Computed values

Task: estimate the PBE+D3(BJ) result for TiWO₄ (P6̄m2, no. 187).
Answer: volume per atom 11.4 A^3/atom

Task: estimate the PET-OMAD-S (machine-learned potential) result for ordered Ga₀.₅Al₀.₅As₀.₅Sb₀.₅ (P3m1, no. 156) (-2% biaxial strain parallel to (0001)).
Answer: volume per atom 24.8 A^3/atom

Q: What does PET-OMat-S (machine-learned potential) give for Ni₃Pd₃FeMn (P4̄m2, no. 115) (+2% biaxial strain parallel to (001))?
A: The volume per atom is 13.3 A^3/atom.

Task: estimate the DFT-PBE result for ScInF₆ (P3̄m1, no. 164).
Answer: volume per atom 12.9 A^3/atom

Task: estimate the DFT (LDA) result for BN (P6̄m2, no. 187).
Answer: volume per atom 8.6 A^3/atom
In the lab, BN (F-43m) shows a volume of 5.91 Å³/atom (diffraction).

Task: estimate the MACE-MPA-0 (machine-learned potential) result for RuWSi (F4̄3m, no. 216).
Answer: volume per atom 16.7 A^3/atom

Q: What does DFT-PBE give for α-GaPO4 (P3121) (-2.4% biaxial strain in the (0001) plane)?
A: The volume per atom is 13.1 A^3/atom.
As measured, unstrained GaPO4 (P3121) has a volume of 12.74 Å³/atom (293 K, diffraction).

Task: estimate the SevenNet-0 (machine-learned potential) result for MgZn4S5 (R3m).
Answer: volume per atom 20.8 A^3/atom

Q: What does rigid-ion Morse (force field) give for tausonite (TiSrO₃) (at 3 GPa)?
A: The volume per atom is 11.9 A^3/atom.
When TiSrO3 (Pm-3m) at ambient pressure is measured, the volume is 11.91 Å³/atom (diffraction).

Task: estimate the PET-OMat-S (machine-learned potential) result for ordered PbSe₀.₅S₀.₅ (P4/mmm, no. 123).
Answer: volume per atom 28.6 A^3/atom

Q: What does SevenNet-l3i5 (machine-learned potential) give for NbTaC (P3m1, no. 156) (-3% biaxial strain parallel to (112̄0))?
A: The volume per atom is 13.8 A^3/atom.

Task: estimate the PET-OMat-S (machine-learned potential) result for Ni₅Pt₄Fe₂Mn (Pmm2, no. 25) (+3% uniaxial strain parallel to [100]).
Answer: volume per atom 13.0 A^3/atom

Q: What does PBE+D3 give for BiNaF₄ (R3̄m, no. 166)?
A: The volume per atom is 15.7 A^3/atom.

Task: estimate the DFT-PBE result for Fe₆ScGe₆ (P6/mmm, no. 191) (AFM, alternating (0001) planes).
Answer: volume per atom 13.8 A^3/atom
Experiment gives Fe6ScGe6 (P6/mmm) a volume of 13.66 Å³/atom (diffraction).

Task: estimate the MACE-MPA-0 (machine-learned potential) result for stannite-type SnMnCu₂S₄ (+1.5% biaxial strain parallel to (001)).
Answer: volume per atom 20.8 A^3/atom

Q: What does DFT-PBEsol give for MoW₄V₃Zr₂ (Cmm2, no. 35) (+3% uniaxial strain parallel to [010])?
A: The volume per atom is 15.9 A^3/atom.